crystal; space group; system; experiment; functional; remark; result
InSH; Pm; -; -; HSE06+D3; -; "lattice constant a 3.869 Å; lattice constant b 10.46 Å; lattice constant c 3.869 Å; density 3.620 g/cm³; mean distance to the nearest neighbour 1.925 Å; β of the conventional cell 120.0 °"
delafossite AgAlO2; R-3m; -; a = 2.89, c = 18.27 Å; hybrid DFT (HSE06); -; "lattice constant a 2.888 Å; lattice constant c 18.33 Å; density 6.279 g/cm³; mean distance to the nearest neighbour 1.966 Å; mean distance from Al to its 6 nearest neighbours 1.920 Å"
Ga2Al2N3P; R3m; -; -; DFT (r2SCAN); -; "lattice constant a 3.282 Å; lattice constant c 33.03 Å; density 4.308 g/cm³; mean distance to the nearest neighbour 1.979 Å; mean distance from Ga to its nearest neighbour 1.973 Å"
hafnia; Pmn2_1; -; HfO2 (tetragonal, P42/nmc): density 10 g/cm³ (high-temperature form); hybrid DFT (HSE06); -; "lattice constant a 3.428 Å; lattice constant b 5.158 Å; lattice constant c 3.780 Å; density 10.46 g/cm³; mean distance to the nearest neighbour 2.074 Å; mean distance from Hf to its 7 nearest neighbours 2.154 Å"
rock-salt tantalum carbide; -; -; a = 4.453 Å (B1 (NaCl type)), density 14.48 g/cm³ (theoretical density); DFT (r2SCAN); -; "lattice constant a 4.462 Å; density 14.43 g/cm³; mean distance to the nearest neighbour 2.231 Å; mean distance from Ta to its 6 nearest neighbours 2.231 Å"
TiNb2Mo3; Cmmm; -; -; DFT (r2SCAN); -; "lattice constant a 4.521 Å; lattice constant b 13.58 Å; lattice constant c 3.200 Å; density 8.815 g/cm³; mean distance to the nearest neighbour 2.760 Å; mean distance from Ti to its 8 nearest neighbours 2.773 Å"
GaTeSiAs; -; ultrathin sheet, 180°-twisted bilayer, Te-on-Si stacking; -; HSE06+D3; -; "lattice constant a 3.848 Å; mean distance to the nearest neighbour 2.453 Å; height between the outermost atoms 13.06 Å; spacing of the two layers' centres 8.302 Å"
antiperovskite Sc3InN; -; -; a = 4.448 Å (diffraction); DFT (r2SCAN); -; "lattice constant a 4.463 Å; density 4.925 g/cm³; mean distance to the nearest neighbour 2.417 Å; mean distance from N to its 6 nearest neighbours 2.232 Å"
NaInAs; C2/m; -; -; hybrid DFT (HSE06); -; "lattice constant a 10.41 Å; lattice constant b 4.230 Å; lattice constant c 7.511 Å; density 4.354 g/cm³; mean distance to the nearest neighbour 2.794 Å; β of the conventional cell 101.0 °"
LaFI2; -; ultrathin sheet, 180°-twisted bilayer, I-on-La stacking; -; HSE06+D3; -; "lattice constant a 4.286 Å; mean distance to the nearest neighbour 2.899 Å; height between the outermost atoms 12.55 Å; spacing of the two layers' centres 8.111 Å"
TlRbLi2Te2; P4mm; -; -; DFT (PBEsol); -; "lattice constant a 4.773 Å; lattice constant c 7.879 Å; density 5.171 g/cm³; mean distance to the nearest neighbour 3.005 Å; mean distance from Te to its 4 nearest neighbours 2.809 Å"
CrCu3; Pm-3m; -; -; DFT (PBEsol); not the ground state; "lattice constant a 3.652 Å; density 8.274 g/cm³; mean distance to the nearest neighbour 2.582 Å; mean distance from Cr to its 12 nearest neighbours 2.582 Å"
Y3ZnN; P4/mmm; -; -; DFT (r2SCAN); -; "lattice constant a 3.520 Å; lattice constant c 8.458 Å; density 5.485 g/cm³; mean distance to the nearest neighbour 2.581 Å; mean distance from Zn to its 8 nearest neighbours 3.057 Å"
V4Pt; R-3m; -; -; DFT (r2SCAN); -; "lattice constant a 4.235 Å; lattice constant c 13.05 Å; density 9.804 g/cm³; mean distance to the nearest neighbour 2.520 Å; mean distance from V to its 14 nearest neighbours 2.770 Å"
CuAl2-type dichromium boride; -; -; a = 5.185, c = 4.316 Å (diffraction), density 6.53 g/cm³ (CuAl2 type, theoretical (X-ray) density); DFT (r2SCAN); -; "lattice constant a 5.109 Å; lattice constant c 4.245 Å; density 6.884 g/cm³; mean distance to the nearest neighbour 2.161 Å; mean distance from B to its 10 nearest neighbours 2.169 Å"
C49 TiSi2; Cmcm; -; "density 3.9 g/cm³ (C49); TiSi2 (Cmcm): a = 3.55, b = 13.49, c = 3.55 Å (film, X-ray diffraction, on the paper's own axes)"; DFT (r2SCAN); -; "lattice constant a 3.529 Å; lattice constant b 13.53 Å; lattice constant c 3.565 Å; density 4.059 g/cm³; mean distance to the nearest neighbour 2.489 Å; mean distance from Ti to its 10 nearest neighbours 2.659 Å"